DFT-PBE gives Hf3Ti5N8 [#47] (+1.6% [100] uniaxial strain, lateral dimensions fixed) a density of states within about 0.4 eV of the Fermi level of 0.434 states/eV per atom, an energy relative to the unstrained cell of 4.563 meV/atom and a uniaxial stress, positive in tension of 8.647 GPa.
LDA+SOC gives W4SeTe7 [#6] (under biaxial strain of +3% in the (001) plane) a density of states within about 0.4 eV of the Fermi level of 0.337 states/eV per atom.
GFN1-xTB (tight binding) gives TaW3S2Se6 [#6] (under uniaxial strain of +1.5% in the [001] direction) a density of states within about 0.4 eV of the Fermi level of 0.277 states/eV per atom, an energy relative to the unstrained cell of 0.864 meV/atom and a uniaxial stress, positive in tension of 1.002 GPa.
rev-vdW-DF2 gives Ni8GeSi3 [Imm2] (at 2 GPa) a density of states within about 0.4 eV of the Fermi level of 0.501 states/eV per atom.
DFT-r2SCAN gives Ga3N2P [#156] a density of states within about 0.4 eV of the Fermi level of 0.042 states/eV per atom.
DFT-PBEsol predicts that Ag5Pb2O6 [P-31m] (+6.75% shear strain between [0001] and [11-20]) has a density of states within about 0.4 eV of the Fermi level of 0.110 states/eV per atom, an energy relative to the unstrained cell of 1.904 meV/atom and a shear stress of 0.628 GPa.
DFT-PBEsol gives Mg3PdCu8 [P-4m2] (+4.5% shear strain between [100] and [001]) a density of states within about 0.4 eV of the Fermi level of 0.355 states/eV per atom and a shear stress of 2.553 GPa.
DFT-PBE gives Ni4Cu3In7 [#156] (remark: doubtful) a density of states within about 0.4 eV of the Fermi level of 0.763 states/eV per atom.
MS2 gives La2NiAl8 [P4/mmm] (+3.38% shear strain between [001] and [110]) a density of states within about 0.4 eV of the Fermi level of 0.376 states/eV per atom.
optB88-vdW gives InCu3O2 [#51] a density of states within about 0.4 eV of the Fermi level of 0.138 states/eV per atom.
PBE+D3(BJ) gives W3VS6Se2 [#44] (remark: doubtful) a density of states within about 0.4 eV of the Fermi level of 0.254 states/eV per atom.
r2SCAN+rVV10 gives TiTaWN3 [#6] (under 4.5 GPa pressure) a density of states within about 0.4 eV of the Fermi level of 0.181 states/eV per atom.
DFT-PBE gives cobalt [#225] (ferromagnetic (001) planes stacked antiferromagnetically) a density of states within about 0.4 eV of the Fermi level of 2.166 states/eV per atom and a largest spin moment on one atom of 1.387 μB. In the lab, Co (cubic close-packed (fcc), nanocrystalline, Fm-3m) shows an ordered moment of 1.8 μB (film, 21.6 nm, for Co, 300 K, SQUID magnetometry).
DFT-PBE gives TaWAl10 [#149] (under uniaxial strain of -1.2% in the [11-20] direction) (remark: doubtful) a density of states within about 0.4 eV of the Fermi level of 0.294 states/eV per atom.
DFT-PBEsol predicts that Fe13Mn3 [#123] (under biaxial strain of -1.5% in the (001) plane) has a density of states within about 0.4 eV of the Fermi level of 1.140 states/eV per atom, a spin polarisation near the Fermi level of 41.79 %, a largest spin moment on one atom of 2.235 μB, an energy relative to the unstrained cell of 4.715 meV/atom and a mean in-plane stress, positive in tension of -4.258 GPa.
PBE+D3 predicts that SbB7P8 [#25] has a density of states within about 0.4 eV of the Fermi level of 0.235 states/eV per atom.
r2SCAN+rVV10 predicts that In5SbSe2Te7 [P3m1] has a density of states within about 0.4 eV of the Fermi level of 0.264 states/eV per atom.
DFT-PBEsol gives WTeReO9 [#156] (remark: doubtful: the average over energy may be far from the value at the Fermi level itself, and can even change the other way) a density of states within about 0.4 eV of the Fermi level of 0.247 states/eV per atom.
DFT-PBE predicts that FeZnO2 [C2/m] (on the lattice of FeNiO2) (remark: doubtful) has a density of states within about 0.4 eV of the Fermi level of 0.517 states/eV per atom.
DFT-PBEsol predicts that Cu4GeSiO8 [#156] has a density of states within about 0.4 eV of the Fermi level of 0.545 states/eV per atom, a spin polarisation near the Fermi level of -61.47 % and a largest spin moment on one atom of 0.622 μB.
DFT-PBE predicts that Mo3ReS8 [#187] has a density of states within about 0.4 eV of the Fermi level of 0.269 states/eV per atom.
PBEsol+U gives TiIr3O8 [C2/m] a density of states within about 0.4 eV of the Fermi level of 0.418 states/eV per atom.
SCAN gives CsHfF3 [#221] a density of states within about 0.4 eV of the Fermi level of 0.817 states/eV per atom.
DFT (LDA) gives Zr2Ni2GeSi [Pmn21] (remark: doubtful: the average over energy may be far from the value at the Fermi level itself, and can even change the other way) a density of states within about 0.4 eV of the Fermi level of 0.477 states/eV per atom.